Within WC, B2CS (space group I-42d, No. 122) is found to have a cell volume per atom of 8.9 Å3/atom.
Within DFT-r2SCAN, AgRbCl2 (space group P4/nmm, No. 129) is found to have a cell volume per atom of 29.9 Å3/atom.
Within AM05, delta′-Ti2N (space group I41/amd) (+1% biaxial strain in the (001) plane) is found to have a density of states within about 0.2 eV of the Fermi energy of 0.446 states/eV per atom.
Within DFT-PBEsol, Zn3Mg2Se5 (space group I-4m2, No. 119) is found to have a lowest Γ-point phonon frequency excluding acoustic modes (imaginary reported as negative) of 41.40 cm⁻¹, a relative permittivity εr (electronic contribution, averaged over directions) of 6.221 and a static refractive index n(0) averaged over directions of 2.494.
Zn3Co (space group I4/mmm, No. 139) (constrained to the CoPt3 lattice) was studied in DFT-HSE06, where its magnetic moment equals 0.46 μ_B/atom.
In3GaBi4 (space group I-42m) (on the lattice of In3GaSb4) was studied in DFT-HSE06, where its calculated band gap equals 0.00 eV.
Within DFT-PBEsol, PbSi3Ge4 (space group R3m, No. 160) is found to have a ΔHf of 0.15 eV per atom.
Within DFT-HSE06, In6SbPTe4 (space group C2/m, No. 12) is found to have a calculated band gap of 0.00 eV.
Within DFT-r2SCAN, Ba2Sb2O7 (space group Imma) is found to have a ΔHf of -2.24 eV per atom.
SnZnF6 (space group P312, No. 149) was studied in r2SCAN+D3(BJ), where its low-frequency dielectric constant equals 6.1.
Ni2AgSn (space group P63/mmc) (on the lattice of Ni2InSn) was studied in DFT-HSE06, where its density of states within about 0.2 eV of the Fermi energy equals 0.456 states/eV per atom.
Al2GaInP4 (space group P-42m, No. 111) (+2.4% axial strain along [001] at fixed cross-section) was studied in TM, where its calculated band gap equals 1.58 eV.
Within revTPSS, Cd2MgSeTe2 (space group P3m1) is found to have a me* of 0.10 m0.
NbRb2SeBrCl4 (space group I4mm, No. 107) was studied in DFT-PBEsol, where its polycrystalline shear wave velocity equals 1.343 km s⁻¹ and its Debye temperature derived from elastic moduli equals 144.8 K.
Within MACE-MPA-0 (machine-learned potential), Zr3SrBa2O9 (space group P6_3/mmc, No. 194) is found to have a cell volume per atom of 15.8 Å3/atom.
GeSe (space group P4/nmm, No. 129) (constrained to the GeS lattice) was studied in rVV10, where its highest Γ-point phonon frequency of the simulation cell equals 114.7 cm⁻¹.
Y4Ge2N (space group I4/mmm, No. 139) was studied in DFT-PBEsol (remark: without LO-TO splitting), where its highest optical phonon frequency at Γ equals 500 cm⁻¹.
AlAg2MgBa (space group I-4m2, No. 119) was studied in DFT-PBEsol (remark: without LO-TO splitting), where its highest optical phonon frequency at Γ equals 230 cm⁻¹.
Within DFT-r2SCAN, TaWCo4 (space group Cmmm) (on the lattice of TaWMo4) is found to have a magnetic moment of 1.18 μ_B/atom.
Fe2CrCSn (space group P4/mmm, No. 123) (+1.5% [001] uniaxial strain) was studied in DFT-PBEsol, where its calculated band gap equals 0.00 eV.
Within HISS+SOC, HfCaO3 (space group Cmcm, No. 63) is found to have a calculated band gap of 5.56 eV.
Within DFT-r2SCAN, CoFeTa4 (space group I422, No. 97) (shear strain of +4.5% between the [110] and [001] directions) is found to have a density of states within about 0.2 eV of the Fermi energy of 0.930 states/eV per atom, an elastic strain energy of 6.410 meV/atom and a shear stress of 3.012 GPa.
Within DFT-PBEsol, Ga6P2As3Sb (space group P-4m2) (+3% biaxial strain in the (001) plane, other dimensions held) is found to have a lowest Γ-point phonon frequency excluding acoustic modes (imaginary reported as negative) of 47.46 cm⁻¹.
In3Al2N5 (space group Imm2, No. 44) was studied in PET-OMAD-S (machine-learned potential) (remark: without LO-TO splitting), where its highest optical phonon frequency at Γ equals 696 cm⁻¹.
PbSeS (space group Pmn21) was studied in DFT-r2SCAN, where its highest Γ-point phonon frequency of the simulation cell equals 381.3 cm⁻¹.
NbPbNO2 (space group I4cm, No. 108) was studied in DFT-HSE06, where its ρ_calc equals 8.149 g/cm³, its avg. NN distance rNN equals 2.018 Å, its cell length a equals 5.507 Å, its unit-cell parameter c equals 9.303 Å and its avg. NN distance at the Pb site (8 neighbors) equals 2.744 Å.
KInO2 (space group P-3m1) was studied in MS2 (remark: doubtful), where its harmonic average of the effective mass of holes over crystal directions equals 1.509 m0.
Zn3CaO4 (space group R-3m, No. 166) was studied in DFT-r2SCAN (remark: doubtful), where its harmonic average of the effective mass of holes over crystal directions equals 0.928 m0.
Within DFT-HSE06, Mg3Zn2S5 (space group R3m) is found to have a calculated band gap of 3.67 eV.
Within DFT-PBEsol, Al4LiIr5 (space group P4/mmm, No. 123) (constrained to the Ir5ZnAl4 lattice) is found to have an electrical resistivity at 300 K of 3.8 uOhm cm.
ZnTe (space group I4/m, No. 87) was studied in DFT-PBEsol, where its ΔHf equals -0.27 eV per atom. In the lab, ZnTe (F-43m) shows a formation enthalpy of -119 kJ/mol (at 298 K).
Ga2SeTe2 (space group Cc, No. 9) (biaxially strained by -1.5% in the (010) plane) was studied in DFT-HSE06, where its calculated band gap equals 1.89 eV. Experiment gives unstrained Ga2SeTe2 (defect zincblende, vacancies without long-range order, F-43m) a band gap of 1.27 eV (optical transmission and reflectance).